{"compound": "Ho2Re3Si5", "space_group": "P4/mnc, no. 128", "method": "r²SCAN", "states at the Fermi level [per eV per atom]": 0.36}
{"compound": "BaCoZnGa2", "space_group": "P4/mmm, no. 123", "method": "r²SCAN", "permittivity at 633 nm (ε1)": 13, "permittivity at 633 nm (ε2)": 24}
{"compound": "Cu2ZrS3", "space_group": "P21/m", "method": "HSE06", "calculated band gap [eV]": 1.35}
{"compound": "ScHfPd4Ga2", "space_group": "P-6m2, no. 187", "method": "r²SCAN", "volume [Å³/atom]": 16.9}
{"compound": "NaCaPuBr6", "space_group": "P-31c", "method": "r²SCAN+rVV10", "site moments (Pu) [μB]": 4.80}
{"compound": "BiSb3Te6", "space_group": "Cm, no. 8", "method": "GW (G0W0@r²SCAN)", "calculated band gap [eV]": 0.54, "lab value": "BiSb3Te6 (alloy, R-3m): band gap = 0.17 eV (FTIR absorption edge)"}
{"compound": "low-temperature tetragonal La2NiO4", "method": "r²SCAN+U", "elastic constant (C11) [GPa]": 158, "elastic constant (C12) [GPa]": 124, "elastic constant (C13) [GPa]": 104, "elastic constant (C33) [GPa]": 266, "elastic constant (C44) [GPa]": 70.2, "elastic constant (C66) [GPa]": 102}
{"compound": "LiTlY2S4", "space_group": "Cmcm", "method": "r²SCAN", "distance to the next valence band [eV]": 0.04}
{"compound": "Sr3Rh3Ga8", "space_group": "Immm, no. 71", "method": "r²SCAN", "energy of formation [eV/atom]": -0.56}
{"compound": "CsHgAsSe3", "space_group": "P2_1/c, no. 14", "method": "r²SCAN+rVV10", "mean electron mass [m_e]": 0.82}
{"compound": "Cs2PbHg2Te4", "space_group": "C2/m, no. 12", "method": "r²SCAN+rVV10", "electron density of states mass [m_e]": 0.81, "effective density of conduction states at 300 K [per cm³]": 1.8e+19, "distance to the next conduction band [eV]": 0.64, "hole mass [m_e]": 0.97, "hole density of states mass [m_e]": 2.7, "effective density of valence states at 300 K [per cm³]": 1.1e+20}
{"compound": "CaAgSb", "space_group": "P-62m", "method": "HSE06", "calculated least direct gap [eV]": 0.09, "calculated band gap with spin-orbit coupling [eV]": 0.00}
{"compound": "rutile-type osmium(IV) oxide", "method": "r²SCAN", "plasma frequency [eV]": 3.44, "rms Fermi velocity [×10⁵ m/s]": 3.71, "resistivity times mean free path [×10⁻¹⁶ Ω m²]": 16.8, "lowest plasma frequency [eV]": 3.19, "highest plasma frequency [eV]": 3.56, "resistivity times mean free path along best axis [×10⁻¹⁶ Ω m²]": 15.8}
{"compound": "SrAg2BSe4", "space_group": "I222, no. 23", "method": "r²SCAN", "energy of formation [eV/atom]": -0.71}
{"compound": "RhIr3Ga4", "space_group": "P4/mmm, no. 123", "method": "r²SCAN", "mean Bader basin volume (Rh) [Å³]": 15.7, "mean Bader basin volume (Ir) [Å³]": 18.1, "mean Bader basin volume (Ga) [Å³]": 10.0}
{"compound": "CaCoPtGe2", "space_group": "I-4m2", "method": "r²SCAN", "resistivity times mean free path along worst axis [×10⁻¹⁶ Ω m²]": 22.4}